Calculated properties

Calculations on La6TiNbBi10 in P-31m with DFT (r2SCAN) yield an enthalpy of formation of -0.89 eV/atom.
With HISS, we obtain for Mg5Ni in P4/mmm a mean density of states in a window of roughly ±0.2 eV centred on EF of 0.294 states/eV per atom.
With DFT (PBEsol), we obtain for an atomically thin sheet of HfTiS2Se2 in Pm (number of layers: 1) an electron affinity of 5.46 eV.
Calculations on a (001) slab of Co2Ni in I4_1/amd (thickness t = 20.7 Å) with BEEF-vdW yield a mean density of states in a window of roughly ±0.2 eV centred on EF of 1.060 states/eV per atom, a spin polarization near EF of -75.70 % and a highest spin moment of any atom of 1.881 μB.
With PET-OMat-S (machine-learned potential), we obtain for a (110) slab of half-Heusler HoPdBi (thickness t = 4.7 Å) a specific surface energy of 0.88 J m⁻².
With DFT (r2SCAN), we obtain for Mg3La2YAg3 in Amm2 a mean atomic volume of 25.3 Å^3/atom.
With DFT (r2SCAN), we obtain for a (010) slab of CaPtSi in Pnma (thickness t = 4.3 Å) a mean nearest-neighbour distance of 2.530 Å, a height difference between the highest and lowest nuclei in the film of 2.760 Å and a shortest interatomic distance d_min of 2.311 Å.
Calculations on MnZn2N3 in Cmc2_1 with DFT (PBEsol) (remark: not the ground state) yield a net magnetization of 0.29 μ_B/atom.
Calculations on a (010) slab of WCoPt in Imm2 (thickness t = 9.2 Å) with DFT (LDA) yield a net magnetization of 0.19 μ_B/atom.
Calculations on a (11-20) slab of Ni3Cu in R-3m (thickness t = 7.4 Å) with BEEF-vdW yield a net magnetization of 0.45 μ_B/atom.
Calculations on Ca2CuSb in I4/mmm with hybrid DFT (HSE06) yield a mean atomic volume of 25.9 Å^3/atom.
With DFT (PBEsol), we obtain for Zn2GaPN4 in I-4 (remark: without LO-TO splitting) a highest Γ-point phonon frequency of 865 1/cm.
With PET-MAD-S 1.6 (machine-learned potential), we obtain for Mg3Sc4Al in P4/mmm an elastic constant C44 of 64.78 GPa, a Poisson's ratio (Voigt–Reuss–Hill average) of 0.226, an aggregate compressional wave velocity VP of 6.339 km/s, a shear sound speed (polycrystalline) of 3.773 km/s and a ΘD (elastic) of 442.5 K.
With hybrid DFT (HSE06), we obtain for a (100) slab of YOs2Si2 in I4/mmm (thickness t = 8.2 Å) an E_vac − EF of 4.63 eV.
Calculations on a (110) slab of LaYAgZn in F-43m (thickness t = 15.5 Å) with hybrid DFT (HSE06) yield a theoretical electronic band gap of 0.00 eV.
With PET-OMat-S (machine-learned potential), we obtain for an Y atom occupying a Sc lattice site (site 2 of 2) in MgSc4Ag5 in P4/mmm (site fraction 1/16) a substitution energy E_sub of -0.01 eV.
Calculations on a neutral B interstitial in Ta5Al3 in Fmmm (32-atom supercell) with HSE03+SOC yield a mean density of states in a window of roughly ±0.4 eV centred on EF of 0.412 states/eV per atom.
Calculations on the (100) surface of La3Ir in Pnma (11.0 Å film) with DFT (r2SCAN) yield a specific surface energy of 0.98 J m⁻².
With DFT (r2SCAN), we obtain for a neutral N interstitial in Ti2NbAl9 in Immm (36-site supercell, all Δμ = 0 relative to the elemental phases) an E_f of -0.61 eV.
With r2SCAN+D3(BJ), we obtain for a (100) slab of α-vanadium pentoxide in Pmmn (thickness t = 8.8 Å) a theoretical smallest direct gap of 1.771 eV. When bulk V2O5 (Pmmn) is measured, the smallest direct gap is 2.3 eV (powder, diffuse reflectance).
Calculations on SrCo2Ga2 in P4/nmm with HISS yield a theoretical electronic band gap of 0.00 eV.
With optB86b-vdW, we obtain for a Sb atom occupying a Sn lattice site (next to 5 Se and 1 Te) in ordered SnSe1.5Te0.5 in Pm (site fraction 1/8) (remark: doubtful: it includes the strain energy of another functional's geometry) a substitution energy E_sub of 0.55 eV.
Calculations on a (10-10) slab of CoAlF6 in R-3 (thickness t = 4.3 Å) with DFT (LDA) yield a net magnetization of 0.42 μ_B/atom.
Calculations on Mn substituting for Co (site 1 of 2) in Sr2Co2O5 in Cm (1 in 8) with DFT (PBEsol) yield a mean density of states in a window of roughly ±0.4 eV centred on EF of 0.556 states/eV per atom, a spin polarization near EF of -45.91 %, a net spin magnetization integrated over the cell of 17.77 μB and a highest spin moment of any atom of 2.610 μB.
Calculations on a neutral missing In atom (next to 3 Gd and 6 Mg) in MgGdIn in P-62m (27-site supercell, all Δμ = 0 relative to the elemental phases) with DFT (r2SCAN) (remark: doubtful: it includes the strain energy of another functional's geometry) yield an E_f of 2.21 eV.
Calculations on RhPt2Al3 in P4/mmm with DFT (r2SCAN) yield a mean density of states in a window of roughly ±0.2 eV centred on EF of 0.357 states/eV per atom.
With HSE06+D3, we obtain for an atomically thin sheet of ScSbSe3 in P2_1/m (number of layers: 1) a theoretical smallest direct gap of 1.711 eV.
Calculations on a (111) surface slab of YbPb3 (thickness ~8 Å, Pd replacing the outermost Pb atoms) with hybrid DFT (HSE06) yield an E_vac − EF of 3.43 eV.
With SevenNet-0 (machine-learned potential), we obtain for BaCuBiAs in P4/nmm an elastic constant C44 of 7.85 GPa, a Poisson's ratio (Voigt–Reuss–Hill average) of 0.308, an aggregate compressional wave velocity VP of 2.626 km/s, a shear sound speed (polycrystalline) of 1.383 km/s and a ΘD (elastic) of 151.1 K.
Calculations on an Al atom occupying a Sn lattice site (site 1 of 2) in SnGe5 in P3m1 (site fraction 1/8) with hybrid DFT (HSE06) (remark: doubtful: the cell isn't fully relaxed) yield a theoretical highest occupied to lowest unoccupied eigenvalue gap of 0.000 eV.
Calculations on a (100) slab of trirutile-type nickel tantalate (thickness t = 7.1 Å) with DFT (PBEsol) yield an electron affinity of 6.36 eV.
With HISS, we obtain for a (010) slab of double perovskite MgLa2IrO6 (thickness t = 5.6 Å) (remark: doubtful: this k-mesh is coarse for a metal) an electron affinity of 3.39 eV.